Simulation summary

ZrInAl2 in I-4m2
functional: rev-vdW-DF2
calculated bandgap: 0.00 eV

TaAu3Al2 in P4/mmm
functional: LDA
ΔHf: -0.27 eV per atom

MgZrIrCo in F-43m, +3% biaxial strain in the (110) plane, other dimensions held
functional: HSE06
calculated bandgap: 0.00 eV

NbNi in Cmcm
functional: HSE06
remark: doubtful: it includes the strain energy of another functional's geometry
ΔHf: -0.08 eV per atom
measured: NbNi (phase not stated): formation enthalpy = -45.2 kJ/mol

Ga5P4Sb in I-4
functional: PBEsol
ε(0): 14.1

MgPd2Ag in Fm-3m
functional: HSE06
calculated bandgap: 0.00 eV

Ca2SnO4 (calcium orthostannate) in Cmce
functional: HSE06
calculated bandgap: 4.79 eV
measured: Ca2SnO4 (Pbam): band gap = 5.05 eV

Rb2CaCl2I2 in I4/mmm, under 4.5 GPa pressure
functional: PBEsol
remark: without LO-TO splitting
highest-frequency Γ mode without LO–TO splitting: 383 1/cm

Al3AsSb2 in Imm2
functional: PET-OMat-S (machine-learned potential)
polycrystalline shear modulus in the Voigt-Reuss-Hill approximation: 31.27 GPa
polycrystalline Young's modulus (Hill): 78.53 GPa
VRH Poisson's ratio: 0.256
empirically estimated Vickers hardness: 4.722 GPa
aggregate compressional wave velocity VP: 4.897 km s⁻¹
shear sound speed (polycrystalline): 2.806 km s⁻¹

Ca2SiSe5 in Cm
functional: HISS
average volume per atom: 26.5 A^3/atom

FeMoAl in P-3m1
functional: LAK
remark: not the ground state; doubtful: it includes the strain energy of another functional's geometry
Fe2Al–Mo2Al mixing energy (P-3m1 endmembers as reference): 168.6 meV per atom

RuPt in Pm-3m, using the RuAl cell parameters
functional: GW (G0W0 from PBEsol)
near-Fermi-level density of states (DOS, window half-width ≈ 0.2 eV): 1.220 states/eV per atom
mean Fermi velocity ⟨vF⟩: 4.336 10⁵ m/s

Ga4AlP2Bi3 in R3m
functional: r2SCAN
calculated bandgap: 0.00 eV

Ti3MoIr2 in Cmmm, ε_biax = +1% in the (001) plane, all other strains zero
functional: r2SCAN
average distance from each atom to its closest neighbor: 2.688 Å
minimum first-shell distance around Ti: 2.665 Å
maximum first-shell bond length around titanium: 2.725 Å

Na2AcLuTe4 in P2/m
functional: rMS-RPBEl
ΔHf: -1.35 eV per atom

Ga5N4P in R3m
functional: TM
average volume per atom: 12.9 A^3/atom

WInO4 in Cmmm, ε_biax = +3% in the (001) plane, all other strains zero
functional: PET-MAD-S 1.6 (machine-learned potential)
strain energy: 32.05 meV per atom
half-trace of the in-plane stress tensor (compression negative): 13.16 GPa

MoN (molybdenum mononitride) in P6_3/mmc, ε_[0001] = -0.5%, uniaxial
functional: PBEsol+DMFT
max. long-lived d moment (PM state): 0.078 μB
maximum instantaneous local moment of a d shell: 1.667 μB
mass enhancement factor: 1.112

AlPt3 in Pm-3m
functional: PET-OMat-S (machine-learned potential)
ΔHf: -0.70 eV per atom
measured: AlPt3 (P4/mbm): formation enthalpy = -280 kJ/mol, or -0.7255 eV/atom (quoted from the de Boer 1988 and Pretorius 1991 compilations)

Ra2ZnTeO6 in Fm-3m
functional: PET-MAD-S 1.6 (machine-learned potential)
lowest zone-centre optic mode frequency (negative when imaginary): 105.4 1/cm

TiTaC in P2_1/m
functional: r2SCAN
a: 4.921 Å
unit-cell parameter b: 3.068 Å
lattice parameter c: 5.357 Å
crystal density: 9.893 g/cm3
average distance from each atom to its closest neighbor: 2.143 Å
angle between the a and c axes of the conventional cell: 91.53 degrees

CsKMg2Sb2 in P4mm
functional: ωB97X
calculated minimum direct band gap: 5.512 eV

B1 barium oxide, (001) plane strained biaxially by -0.5%
functional: PET-OMat-S (machine-learned potential)
lowest zone-centre optic mode frequency (negative when imaginary): 80.27 1/cm

Al2AsSb in P3m1, (0001) plane strained biaxially by -1%
functional: MACE-MPA-0 (machine-learned potential)
strain energy: 1.918 meV per atom
half-trace of the in-plane stress tensor (compression negative): -1.187 GPa